Simulation summary

Task: estimate the DFT-PBE result for MgO3Zn2 [Imm2].
Answer: computed band gap 1.4 eV
As measured, MgO3Zn2 (alloy, P63mc) has a band gap of 3.99 eV (film, optical transmission).

Q: What does DFT-HSE06 give for ordered Mg0.5Zn0.5O [Pmn2_1]?
A: The computed band gap is 3.5 eV.
When Mg0.5Zn0.5O (alloy, P63mc) is measured, the band gap is 4.5 eV (film).

Task: estimate the WC result for BiSbSe4Sn [R3m] (under uniaxial strain of +1% in the [0001] direction).
Answer: computed band gap 0.0 eV

Task: estimate the mBJ result for KRbInAgCl6 [F-43m].
Answer: computed band gap 2.5 eV

Q: What does DFT-HSE06 give for As2Ge2STe4 [R3m] (under biaxial strain of +1% in the (0001) plane)?
A: The computed band gap is 0.6 eV.

Q: What does LDA (VWN) give for CuNiS2Se2 [P2/m]?
A: The computed band gap is 0.0 eV.

Task: estimate the GW (G0W0@PBE) result for ordered Ti0.5Zr0.5O2 [P-4m2].
Answer: computed band gap 3.8 eV
In the lab, Ti0.5Zr0.5O2 (alloy, Pbcn) shows a band gap of 3.65 eV (diffuse reflectance at room temperature).

Task: estimate the DFT (LDA) result for ordered TiS0.25Se1.5Te0.25 [Pm].
Answer: computed band gap 0.0 eV

Task: estimate the DFT-HSE06 result for Br3OPa [C2/m].
Answer: computed band gap 3.1 eV

Q: What does rev-vdW-DF2 give for Cl5Nb [P2_1/c]?
A: The computed band gap is 2.1 eV.
Experimentally, Cl5Nb (C2/m) has a band gap of 2.7 eV.

Task: estimate the DFT-PBE result for willemite-II N4Si3.
Answer: computed band gap 4.1 eV
Experiment gives N4Si3 (amorphous) a band gap of 5.0 eV (stoichiometric).

Task: estimate the optB88-vdW result for BiCoO2S [Pmm2] (at 3 GPa).
Answer: computed band gap 0.0 eV

Task: estimate the GW (G0W0@PBE) result for 2H-AlP.
Answer: computed band gap 2.8 eV
As measured, AlP (F-43m) has a band gap of 2.43 eV.

Q: What does DFT-PBEsol give for AgAuS [Cmcm] (+1.5% equibiaxial strain in (001), other strain components zero)?
A: The computed band gap is 0.4 eV.

Q: What does DFT (LDA) give for ordered Hf0.4Zr0.2Ti0.4N [Imm2] (under biaxial strain of +0.8% in the (100) plane)?
A: The computed band gap is 0.0 eV.

Q: What does TASK give for Ge3Hf2O9Zr [P4/mmm]?
A: The computed band gap is 2.3 eV.

Task: estimate the HSEsol result for theta-Al2O3.
Answer: computed band gap 6.2 eV
Experiment gives it a band gap of 7.4 eV (θ).

Task: estimate the rev-vdW-DF2 result for GaAl2As3 [Imm2] (+3% biaxial strain in the (001) plane, other dimensions held).
Answer: computed band gap 0.8 eV

Task: estimate the HSE06@PBE result for rutile GeO2 [P42/mnm] (+1.5% biaxial strain in the (110) plane).
Answer: computed band gap 2.6 eV
When unstrained GeO2 (rutile, P42/mnm) is measured, the optical gap is 5.35 eV (direct-allowed transition).

Q: What does GFN1-xTB (tight binding) give for wurtzite CuI [P6_3mc] (+1.6% strain along the [0001] axis, no transverse cell relaxation)?
A: The computed band gap is 2.7 eV.
When unstrained CuI (zincblende, F-43m) is measured, the band gap is 3.1 eV.

Task: estimate the PBE0@PBE result for Cs2SnGeBr6 [P4/m] (on the lattice of Cs2SnGeI6).
Answer: computed band gap 2.3 eV
Experiment gives unstrained Cs2SnGeBr6 (alloy, Pm-3m) a band gap of 1.9 eV (diffuse reflectance).

Q: What does HSE06@PBE give for PbZnS2 [R3m]?
A: The computed band gap is 1.3 eV.

Task: estimate the DFT-PBEsol result for InO6Sc2Y [Cm].
Answer: computed band gap 3.2 eV

Q: What does GW (G0W0@PBE) give for cubic K3Sb?
A: The computed band gap is 1.4 eV.
In experiments on it, the band gap is 1.4 eV (cubic, p-type).

Task: estimate the DFT-PBEsol result for Ni3Cu4 [C2/m] (+1% uniaxial strain along [010]).
Answer: computed band gap 0.0 eV

Task: estimate the PBE+D3(BJ) result for ordered W0.5Mo0.5SSe [P-6m2] (+1% equibiaxial strain in (0001), other strain components zero).
Answer: computed band gap 0.4 eV
Experiment gives W0.5Mo0.5SSe (alloy, P63/mmc) an optical gap of 1.74 eV (nanostructure, UV-Vis absorbance).

Q: What does AM05 give for AlN3Sc2 [C2/m]?
A: The computed band gap is 0.4 eV.

Q: What does vdW-DF-cx give for ordered Ba0.5Sr0.5TiO3 [Pm] (under biaxial strain of +1.6% in the (100) plane)?
A: The computed band gap is 1.8 eV.
Measurements on Ba0.5Sr0.5TiO3 (alloy, Pm-3m) find an optical gap of 3.96 eV (film).

Q: What does DFT (LDA) give for CaSn3Se2S2 [P4/mmm]?
A: The computed band gap is 0.0 eV.

Q: What does HSE03 give for a two-dimensional crystal of PtSnTe4 (remark: doubtful: the gap is so narrow that the bands may be crossed or inverted)?
A: The computed band gap is 0.1 eV.

Q: What does DFT-PBEsol give for AlAuSSe [Pmn2_1]?
A: The computed band gap is 0.0 eV.

Task: estimate the HSE06@PBE result for a two-dimensional crystal of OPb (biaxially strained in plane by -1%).
Answer: computed band gap 3.6 eV